Simulation summary

- lead zirconium titanium oxide (Pb2ZrTiO6) (Pmm2, No. 25), -1.5% equibiaxial strain in (001): DFT-PBEsol volume 13.6 Å³ per atom
- europium bismuth antimonide (Eu2BiSb2) (Immm, No. 71): DFT-PBEsol volume 29.7 Å³ per atom
- rubidium barium chloride (RbBaCl3) (R-3, No. 148): DFT-HSE06 volume 40.2 Å³ per atom
- strontium titanium bismuth sulfide (Sr2TiBiS6) (R-3, No. 148): MACE-MPA-0 (machine-learned potential) volume 24.9 Å³ per atom
- titanium cobalt palladium germanide (Ti3CoPd2Ge3) (Amm2, No. 38), +0.5% equibiaxial strain in (001): DFT-r2SCAN volume 15.0 Å³ per atom
- platinum selenide (Pt3Se) (Cmcm, No. 63): DFT-PBEsol volume 16.2 Å³ per atom
- K2TlInSb2 (Cm): DFT-HSE06 volume 37.5 Å³ per atom
- ordered Hg0.75Mg0.25S (Amm2, No. 38): PET-OMAD-S (machine-learned potential) volume 24.6 Å³ per atom
- B20 CrGe (P2_13, No. 198), noncoplanar tetrahedral spin state: optB86b-vdW volume 13.4 Å³ per atom
- W2Pd2AgAu intermetallic (Imma, No. 74): MACE-MPA-0 (machine-learned potential) volume 16.4 Å³ per atom
- CO2 (Pnma, No. 62), initial structure: Pnma: SCAN+rVV10 volume 13.0 Å³ per atom [measured: CO2 (Pa-3): volume = 14.82 Å³/atom (150 K, diffraction)]
- C4H4N8 (P2_1/c, No. 14), under 1 GPa pressure: PET-MAD-S 1.6+D3(BJ) (machine-learned potential) volume 9.5 Å³ per atom [measured: C4H4N8 (P21/c) at ambient pressure: volume = 10.52 Å³/atom (293 K, diffraction)]
- WMo3S2Te6 (Imm2), +0.5% biaxial strain in the (010) plane: rev-vdW-DF2 volume 23.9 Å³ per atom
- ZrPt4S7Se3 (P3m1, No. 156), +1.6% equibiaxial strain in (0001): rev-vdW-DF2 volume 19.8 Å³ per atom
- C7H8S (P21), at 4 GPa: r2SCAN+D3(BJ) volume 8.3 Å³ per atom
- technetium platinum oxide (TcPt3O6) (Cmmm, No. 65), -3% equibiaxial strain in (010): vdW-DF3-opt1 volume 11.0 Å³ per atom
- Cd7MgS6Se2 (P3m1, No. 156): DFT-r2SCAN volume 26.0 Å³ per atom
- cobalt platinum nickel silicide (CoPtNiSi3) (Pmm2, No. 25), +0.5% equibiaxial strain in (100): DFT-r2SCAN volume 13.5 Å³ per atom
- CoAu5 (P4/mmm), +1.5% biaxial strain in the (001) plane: DFT (LDA) volume 15.9 Å³ per atom
- fluorite-type SnO2 (Fm-3m, No. 225): DFT-HSE06 volume 10.8 Å³ per atom [measured: SnO2 (P42/mnm): volume = 11.92 Å³/atom (diffraction)]
- Cs2Rb2Mg4Sb3As (I4mm, No. 107): SCAN volume 34.1 Å³ per atom
- Y2Cu2Te (P-6m2): DFT-HSE06 volume 23.3 Å³ per atom
- anti-CdI2-type Ti2O, -3% uniaxial strain parallel to [1-100]: CHGNet 0.3.0 (machine-learned potential) volume 12.5 Å³ per atom
- TiRuPtAl intermetallic (I-4m2, No. 119): DFT-HSE06 volume 14.2 Å³ per atom
- beta′-TaRu: MS-B86bl volume 15.6 Å³ per atom [measured: volume = 15.79 Å³/atom (diffraction)]
- VFeCoGa intermetallic (F-43m, No. 216), +0.8% uniaxial strain parallel to [001]: DFT-r2SCAN (remark: doubtful) volume 11.6 Å³ per atom
- YRu2Hg3 intermetallic (P6/mmm, No. 191): DFT-r2SCAN volume 20.7 Å³ per atom
- strontium hafnium tin oxide (Sr2HfSnO6) (C2/m, No. 12), under 10 GPa pressure: DFT-r2SCAN volume 12.8 Å³ per atom
- calcium palladium gallium germanide (CaPdGaGe) (R3m, No. 160): vdW-DF2 volume 23.1 Å³ per atom
- Cd4ZnSe3STe (C2, No. 5), ordered Imm2 structure with 40% unlike-atom pairs: SevenNet-l3i5 (machine-learned potential) volume 28.9 Å³ per atom
- calcium cobalt nickel silicide (Ca2Co3NiSi4) (C222, No. 21): DFT-PBEsol volume 14.6 Å³ per atom
- Pt7Pd intermetallic (Fm-3m, No. 225), +1.5% equibiaxial strain in (001): EAM (force field) volume 15.1 Å³ per atom